Hf4SiC2As (P-6m2) by vdW-DF2 => atomic volume 17 A^3/atom
ZrIrRhIn (I-4m2) by DFT (PBEsol) => theoretical E_gap 0.0 eV
PbZnSnS3 (P3m1, No. 156) by DFT (PBEsol) => average DOS within approximately ±0.2 eV of the Fermi level 0.058 states/eV per atom
AgAlSnTe3S (P1, No. 1) by DFT (r2SCAN) => atomic volume 32 A^3/atom
Ag4BC (P4/mmm, No. 123) by DFT (r2SCAN) (remark: without LO-TO splitting) => top zone-centre optical mode 306 cm⁻¹
TiAs2O6F2 (P-3, No. 147) by rVV10 => modulus of rigidity (Hill average) 21.57 GPa, E_Hill 52.01 GPa, second-order elastic constant C11 83.96 GPa, second-order elastic constant C12 1.94 GPa, second-order elastic constant C13 18.42 GPa
RbAu (Fm-3m) by hybrid DFT (HSE06) => theoretical E_gap 2.8 eV
NbRuRhCu (Pmmm, No. 47), same cell size and shape as NbRuNiCu by DFT (PBEsol) => softest optical mode frequency at q = 0 (negative if unstable) 167.3 cm⁻¹, λe-ph 0.354, electron mean free path at 300 K 4.977 nm
KScSe2 (P-3m1, No. 164) by SCAN (remark: doubtful: it includes the strain energy of another functional's geometry) => ΔEf -1.8 eV per atom
Au5SiP (P4/mmm, No. 123) by HSEsol => theoretical E_gap 0.0 eV
ordered AgIn0.5Ga0.5S0.5Se1.5 (P1, No. 1) by PET-OMAD-S (machine-learned potential) (remark: without LO-TO splitting) => top zone-centre optical mode 316 cm⁻¹
NiLuZn (P-62m, No. 189) by hybrid DFT (HSE06) => theoretical E_gap 0.0 eV
CuPb2As3 (Cc, No. 9), biaxial ε∥ = +3%, (010) plane by DFT (r2SCAN) => atomic volume 28 A^3/atom
Ca4BiTe2Br (I4/mmm), at 1.5 GPa by DFT (PBEsol) (remark: without LO-TO splitting) => top zone-centre optical mode 194 cm⁻¹
ordered Sn0.125Ge0.75Si0.125 (P3m1, No. 156) by PET-OMat-S (machine-learned potential) => ΔEf 0.1 eV per atom
cooperite (PtS), 6 GPa by DFT (r2SCAN) => a 3.427 Å, lattice constant c 6.108 Å, volumetric mass density 10.52 g cm⁻³, avg. NN distance rNN 2.295 Å, min. Pt–1NN distance 2.295 Å, longest Pt bond length in the first coordination shell 2.295 Å; vs measured: PtS (P42/mmc) at ambient pressure: a = 3.47, c = 6.11 Å (X-ray powder diffraction), density = 10.25 g/cm³